Computed values

Fe2LiSi (space group Fm-3m, cubic) by DFT (r2SCAN) (remark: doubtful) → formation energy 0.01 eV per atom
ZnTiHf (space group P4/nmm, tetragonal) by DFT (PBEsol) → volume 17.4 Å³ per atom
Mo2Ta (space group Cmmm, orthorhombic) by AM05 (remark: doubtful: it includes the strain energy of another functional's geometry) → formation energy -0.15 eV per atom
CaSnO3 (space group Cmcm) by PET-OMAD-S (machine-learned potential) → shear modulus (Hill average) 71.92 GPa, Young's modulus (Hill average) 184.0 GPa, Poisson's ratio (Hill average) 0.279, longitudinal speed of sound in a polycrystal 6.443 km/s, transverse speed of sound in a polycrystal 3.567 km/s, elastic Debye temperature 514.6 K [measured: CaSnO3 (Pnma): shear modulus = 89.3 GPa (powder, ultrasonic interferometry); CaSnO3 (orthorhombic, Pnma): longitudinal speed of sound = 6.97 km/s (polycrystal); CaSnO3 (perovskite structure, Pnma): transverse speed of sound = 3.87 km/s (polycrystal)]
SnPb2SiAs4 (space group I-4, tetragonal) by HISS → calculated smallest direct gap 0.654 eV, hole mass (harmonic mean over directions) 0.416 m_e
tetragonal zircon BiVO4 (space group I41/amd) by HSE03 → calculated smallest direct gap 3.487 eV
CaSrF4 (space group I41/amd, tetragonal) by DFT (LDA) → formation energy -4.49 eV per atom
ScGaInAsS3 (space group Cm, monoclinic) by r2SCAN+D3(BJ)-ATM (remark: doubtful) → static dielectric constant 10.6
PoGa2Te4 (space group I4/m, tetragonal) by TASK (remark: doubtful) → hole mass (harmonic mean over directions) 0.488 m_e
WTi2SiC4 (space group P3m1) by r2SCAN+SOC → calculated band gap 0.00 eV
La2O2BrI (space group P4mm) by MS1 → calculated band gap 3.94 eV
CaTe (space group F-43m, cubic), at 1.5 gigapascals by DFT (r2SCAN) → static dielectric constant 5.9
TiPdAu (space group I4mm), -1% biaxial strain in the (110) plane by MS0 → density of states within about 0.2 eV of the Fermi level 0.397 states/eV per atom, mean Fermi velocity 4.456 10⁵ m/s, energy relative to the unstrained cell 4.273 meV/atom, mean in-plane stress, positive in tension -4.340 GPa
AlGa2PSb2 (space group P3m1, trigonal), (10-10) biaxial strain, ε = +1% by HISS (remark: doubtful) → calculated smallest direct gap 0.332 eV
HfTiSn2C4 (space group P3m1), -3% biaxial strain in the (11-20) plane by DFT (r2SCAN) → volume 14.8 Å³ per atom
AlGa3Sb4 (space group Pm, monoclinic) by r2SCAN+D3(BJ) → volume 28.5 Å³ per atom
Na2Cd2SSe2 (space group C2/m) by optB88-vdW → mean electron effective mass 0.17 electron masses
TiNbZn2 (space group P4/mmm), -2% uniaxial strain along [100] by PET-MAD-S 1.6 (machine-learned potential) → lowest optical phonon at the zone centre (negative if imaginary) 162.3 cm⁻¹
Ni2RuGe3 (space group P4/mmm, tetragonal) by DFT (PBEsol) → formation energy -0.17 eV per atom
CrAsSiO (space group P4/nmm, tetragonal) by DFT (LDA) → largest spin moment on one atom 3.422 μB
Al3GaPSb3 (space group R3m, rhombohedral) by PBEsol+D3(BJ) → density of states within about 0.2 eV of the Fermi level 0.042 states/eV per atom
MgTl2SiSe4 (space group I-42m) by DFT (LDA) → calculated smallest direct gap 0.317 eV
Al8CoFeCr2 (space group I4/mmm, tetragonal) by DFT (PBEsol) (remark: not the ground state) → lowest optical phonon at the zone centre (negative if imaginary) 136.2 cm⁻¹
ZnAsP (space group Cm, monoclinic) by DFT (PBEsol) → density of states within about 0.2 eV of the Fermi level 0.329 states/eV per atom, mean Fermi velocity 8.826 10⁵ m/s